monoclinic SnCu$_{2}$MgSSe$_{3}$ (space group Cm, no. 8); DFT-r2SCAN; cell volume per atom: 23.1 Å³ per atom
monoclinic RuHfI$_{4}$Br$_{2}$ (space group C2/m, no. 12); r²SCAN+D3(BJ) (remark: doubtful); electron effective mass: 0.88 mₑ
BaPbO3 (space group R3m); DFT (LDA) (remark: without LO-TO splitting); highest Γ-point phonon frequency: 594 cm-1
monoclinic In$_{4}$As$_{2}$NP (space group Cm, no. 8), under uniaxial strain of +2% in the [001] direction; DFT-PBEsol; frequency of the lowest Γ-point optical mode (negative values denote imaginary frequencies): 32.77 cm-1
orthorhombic Mo$_{2}$Hf$_{2}$CN$_{2}$ (space group Imm2, no. 44); PET-OMat-S (machine-learned potential); bulk elastic modulus: 242 GPa
cubic Ir$_{3}$W (space group Pm-3m, no. 221); DFT-r2SCAN; cell volume per atom: 14.6 Å³ per atom; vs experimental value: Ir3W (P63/mmc): volume 14.35 Å³/atom (diffraction)
monoclinic magnesium metavanadate (space group C2/m, no. 12); HISS+SOC; computed band-gap energy: 5.14 eV
monoclinic V$_{2}$Mg$_{2}$I$_{3}$Br$_{5}$ (space group Cm, no. 8); r²SCAN+D3(BJ)-ATM (remark: not the ground state); magnetic moment: 0.50 μB/atom
hexagonal VTa$_{2}$C (space group P6$_{3}$/mmc, no. 194); SevenNet-0 (machine-learned potential); bulk elastic modulus: 224 GPa
tetragonal InAgHf$_{2}$ (space group P4/mmm, no. 123); DFT-r2SCAN; bulk resistivity at room temperature: 26.0 micro-ohm cm
orthorhombic Al$_{2}$PtIr (space group Pmmm, no. 47); DFT (LDA); cell volume per atom: 13.7 Å³ per atom
monoclinic CdMgH$_{2}$O$_{2}$F$_{2}$ (space group Pm, no. 6); LC-ωPBE; computed smallest direct gap: 10.52 eV
triclinic Cd$_{2}$Mg$_{2}$Se$_{3}$S (space group P1, no. 1); optPBE-vdW; enthalpy of formation: -0.97 eV atom⁻¹
HfTaNb (space group Imma); DFT-r2SCAN; computed band-gap energy: 0.00 eV
cubic CuPtCoTi (space group F-43m, no. 216); MS-PBEl; computed band-gap energy: 0.00 eV
tetragonal Cd$_{4}$MgTe$_{5}$ (space group I-4m2, no. 119), ε$_{biax}$ = -2% in the (001) plane; DFT-r2SCAN (remark: without LO-TO splitting); highest Γ-point phonon frequency: 278 cm-1
tetragonal Mg$_{2}$KRbAs$_{2}$ (space group P4mm, no. 99); DFT-r2SCAN; volumetric mass density: 3.216 g/cc; average nearest-neighbor distance: 2.980 Å; a: 4.573 Å; c-axis lattice parameter: 7.974 Å; mean distance d$_{avg}$ of the 4 nearest atoms from the As site: 2.715 Å
AsPO2F6 (space group P-1); rVV10; enthalpy of formation: -2.18 eV atom⁻¹
Cd3HgS2Se2 (space group R3m), +2.25% shear strain between [0001] and [11-20]; DFT-r2SCAN; E$_{strain}$: 0.573 meV per atom; stress in shear: 0.300 GPa
orthorhombic W$_{6}$B$_{3}$C (space group Amm2, no. 38); DFT-PBEsol (remark: without LO-TO splitting); highest Γ-point phonon frequency: 586 cm-1
hexagonal Be$_{2}$Li$_{2}$PAs (space group P-6m2, no. 187); DFT-PBEsol; enthalpy of formation: -0.49 eV atom⁻¹
trigonal Ge$_{2}$S$_{2}$SeTe (space group P3m1, no. 156); r²SCAN+rVV10; volumetric mass density: 5.136 g/cc; average nearest-neighbor distance: 2.547 Å; a: 3.498 Å; c-axis lattice parameter: 12.69 Å; mean distance d$_{avg}$ of the 6 nearest atoms from the Ge site: 2.588 Å
Li2CdSiTe4 (space group I-42m); DFT-r2SCAN (remark: doubtful); m$_{h}$* (harmonic average over directions): 0.986 mₑ
Ca3Se2Te (space group P-3m1); DFT (LDA); m$_{h}$* (harmonic average over directions): 0.368 mₑ; Voigt–Reuss–Hill shear modulus: 33.77 GPa; VRH Young's modulus: 83.43 GPa; C$_{11}$: 94.69 GPa; C$_{12}$: 26.90 GPa